Tl4Nb2S11 (P-1): calculated and measured properties

Volume
- calculated, DFT (PBEsol): 24.91 Å³/atom
- calculated, vdW-DF3-opt2: 25.3 Å³/atom
- calculated, DFT-LDA: 23.32 Å³/atom
- calculated, DFT (PBE): 28.39 Å³/atom
- calculated, PBE0: 28.01 Å³/atom
- calculated, vdW-DF-cx: 24.89 Å³/atom
- calculated, r2SCAN0: 26.94 Å³/atom
- calculated, BEEF-vdW: 29.26 Å³/atom
- calculated, rev-vdW-DF2: 25.66 Å³/atom
- calculated, AM05: 26.81 Å³/atom
- calculated, r2SCAN meta-GGA: 26.69 Å³/atom
- calculated, HSE06 hybrid DFT: 27.99 Å³/atom
- calculated, HSEsol: 25.56 Å³/atom
- calculated, optB86b-vdW: 25.47 Å³/atom
- experiment: 25.44 Å³/atom (diffraction)